Simulation summary

We ran DFT (LDA) on a substitutional N impurity at the O site (N_{O}) (4-fold site) in Na2SiO3 (Cmc21) (site fraction 1/18) and found that its lattice parameter a is 10.38 angstrom, its b is 5.999 angstrom, its c-axis length is 4.784 angstrom, its mean dopant-site bond length (CN = 2) is 1.709 angstrom and its atomic volume change ΔΩ/Ω0 is 0.882 %.

When white tin (Sn) is calculated with DFT (PBE), the lattice parameter a is 5.936 angstrom, the c-axis length is 3.199 angstrom, the density ρ is 6.995 g/cm^3, the ⟨dNN⟩ is 3.074 angstrom and the average distance from Sn to its 6 nearest neighbors is 3.116 angstrom. When it is measured, a = 5.83 Å (β) and the density is 7.28 g/cm³ (body-centred tetragonal).

When a substitutional Mn impurity at the Ni site (Mn_{Ni}) in PtNiAl3 (P3m1) (site fraction 1/6) is calculated with DFT (r2SCAN), the lattice parameter a is 4.139 angstrom, the c-axis length is 5.053 angstrom, the mean dopant-site bond length (CN = 11) is 2.653 angstrom and the atomic volume change ΔΩ/Ω0 is 1.569 %.

We ran DFT (PBEsol) on monoclinic ZrO2 (P21/c) and found that its lattice parameter a is 5.131 angstrom, its b is 5.215 angstrom and its c-axis length is 5.296 angstrom. As measured, it has a = 5.148, b = 5.203, c = 5.316 Å (on the paper's own axes).

We ran DFT (PBEsol) on LaNi4Al (P-6m2) and found that its lattice parameter a is 5.114 angstrom and its c-axis length is 3.829 angstrom.

When In2SeS (P-3m1) is calculated with PBE+D3(BJ), the lattice parameter a is 3.953 angstrom, the c-axis length is 16.42 angstrom, the density ρ is 5.094 g/cm^3, the ⟨dNN⟩ is 2.595 angstrom and the average spacing between neighboring layers is 8.208 angstrom.

When demicheleite-(Br) (BiSBr) is calculated with r2SCAN+D3(BJ), the lattice parameter a is 8.232 angstrom, the b is 4.060 angstrom and the c-axis length is 9.855 angstrom. When it is measured, a = 8.155, b = 4.064, c = 9.86 Å (powder X-ray diffraction, on the paper's own axes).

When a substitutional Sn impurity at the As site (Sn_{As}) in wurtzite AlAs (site fraction 1/18) is calculated with DFT (PBE), the lattice parameter a is 4.059 angstrom, the c-axis length is 6.716 angstrom, the mean dopant-site bond length (CN = 4) is 2.632 angstrom and the atomic volume change ΔΩ/Ω0 is 1.566 %.